{"compound": "AlBN2", "space_group": "P-4m2", "system": "+4.5% biaxial strain in the (001) plane", "method": "DFT-PBEsol", "elastic constant C33 [GPa]": 386.1, "elastic constant C44 [GPa]": 193.9, "energy relative to the unstrained cell [meV/atom]": 44.41, "mean in-plane stress, positive in tension [GPa]": 18.38, "Poisson's ratio (Hill average)": 0.203, "longitudinal speed of sound in a polycrystal [km/s]": 11.58}
{"compound": "BeO4S", "space_group": "I-4, #82", "system": "biaxially strained by +1% in the (001) plane", "method": "DFT-PBEsol", "elastic constant C33 [GPa]": 87.52, "elastic constant C44 [GPa]": 32.34, "energy relative to the unstrained cell [meV/atom]": 0.152, "mean in-plane stress, positive in tension [GPa]": 0.447, "Poisson's ratio (Hill average)": 0.111, "longitudinal speed of sound in a polycrystal [km/s]": 5.531}
{"compound": "BGaP2", "space_group": "P-4m2, #115", "system": "biaxially strained by +2% in the (001) plane", "method": "DFT-PBEsol", "elastic constant C33 [GPa]": 202.6, "elastic constant C44 [GPa]": 97.52, "energy relative to the unstrained cell [meV/atom]": 8.193, "mean in-plane stress, positive in tension [GPa]": 4.139, "Poisson's ratio (Hill average)": 0.195, "longitudinal speed of sound in a polycrystal [km/s]": 7.556}
{"compound": "ordered Cd0.5Zn0.5S", "space_group": "P-4m2, #115", "system": "biaxially strained by -2.4% in the (001) plane", "method": "DFT-PBEsol", "elastic constant C33 [GPa]": 108.3, "elastic constant C44 [GPa]": 32.91, "energy relative to the unstrained cell [meV/atom]": 6.113, "mean in-plane stress, positive in tension [GPa]": -1.766, "Poisson's ratio (Hill average)": 0.359, "longitudinal speed of sound in a polycrystal [km/s]": 4.750}
{"compound": "As2CaZn2", "space_group": "P-3m1, #164", "method": "DFT-PBEsol", "elastic constant C33 [GPa]": 111.0, "elastic constant C44 [GPa]": 25.16, "Poisson's ratio (Hill average)": 0.263, "longitudinal speed of sound in a polycrystal [km/s]": 4.638, "transverse speed of sound in a polycrystal [km/s]": 2.630, "elastic Debye temperature [K]": 318.7}
{"compound": "tetragonal BCr", "space_group": "I4_1/amd, #141", "method": "DFT-PBEsol", "elastic constant C33 [GPa]": 671.0, "elastic constant C44 [GPa]": 242.4, "Poisson's ratio (Hill average)": 0.198, "longitudinal speed of sound in a polycrystal [km/s]": 10.05, "transverse speed of sound in a polycrystal [km/s]": 6.170, "elastic Debye temperature [K]": 1008}
{"compound": "chalcopyrite Ga0.5In0.5As", "method": "DFT (r2SCAN)", "elastic constant C33 [GPa]": 97.57, "elastic constant C44 [GPa]": 47.98, "Poisson's ratio (Hill average)": 0.263, "Vickers hardness (empirical estimate) [GPa]": 5.588, "longitudinal speed of sound in a polycrystal [km/s]": 4.595, "transverse speed of sound in a polycrystal [km/s]": 2.607}
{"compound": "ordered Hf0.75Ti0.25B2", "space_group": "P6/mmm, #191", "method": "DFT-PBEsol", "elastic constant C33 [GPa]": 470.8, "elastic constant C44 [GPa]": 272.6, "highest zone-centre vibration of the computed cell [cm⁻¹]": 869.3, "energy of mixing from TiB2 and HfB2 in the P6/mmm structure [meV/atom]": 17.41, "Poisson's ratio (Hill average)": 0.133, "longitudinal speed of sound in a polycrystal [km/s]": 7.857}
{"compound": "In2BAsSb2", "space_group": "I-4m2", "method": "DFT-PBEsol", "elastic constant C33 [GPa]": 98.44, "elastic constant C44 [GPa]": 35.81, "Poisson's ratio (Hill average)": 0.312, "Vickers hardness (empirical estimate) [GPa]": 3.894, "longitudinal speed of sound in a polycrystal [km/s]": 4.013, "transverse speed of sound in a polycrystal [km/s]": 2.099}
{"compound": "HgK4P2", "space_group": "R-3m, #166", "method": "DFT-PBEsol", "elastic constant C33 [GPa]": 44.43, "elastic constant C44 [GPa]": 5.97, "Poisson's ratio (Hill average)": 0.286, "longitudinal speed of sound in a polycrystal [km/s]": 3.247, "transverse speed of sound in a polycrystal [km/s]": 1.778, "elastic Debye temperature [K]": 180.6}
{"compound": "CHf2N2Ti", "space_group": "P3m1, #156", "method": "DFT (r2SCAN)", "elastic constant C33 [GPa]": 476.6, "elastic constant C44 [GPa]": 192.2, "Drude plasma energy (mean over directions) [eV]": 5.901, "Drude plasma energy (in the basal plane) [eV]": 6.339, "Drude plasma energy (along c) [eV]": 4.908, "resistivity times mean free path, ρλ (mean over directions) [10⁻¹⁶ Ω m²]": 10.23}
{"compound": "NNb", "space_group": "I4_1md, #109", "method": "DFT-PBEsol", "elastic constant C33 [GPa]": 654.4, "elastic constant C44 [GPa]": 227.8, "Poisson's ratio (Hill average)": 0.204, "longitudinal speed of sound in a polycrystal [km/s]": 8.981, "transverse speed of sound in a polycrystal [km/s]": 5.475, "elastic Debye temperature [K]": 818.3, "experimental value": "NNb (hexagonal epsilon-NNb, P63/mmc): Poisson's ratio = 0.272 (ceramic, 300 K, ultrasonic interferometry), longitudinal speed of sound = 8.77 km/s (ceramic, 300 K, ultrasonic interferometry), transverse speed of sound = 4.91 km/s (ceramic, 300 K, ultrasonic interferometry); NNb (phase not stated): Debye temperature = 309 K"}